DFT results

Within DFT (PBE), monoclinic Ba7Se2Cl10 (C2/m, no. 12) is found to have a formation energy per atom of -2.47 eV per atom. Within r2SCAN+rVV10, orthorhombic Cs2ThCl6 (Cmcm, no. 63) is found to have a mean atomic volume of 30.9 Å³/atom. When Cs2ThCl6 (P-3m1) is measured, the volume is 33.68 Å³/atom (diffraction).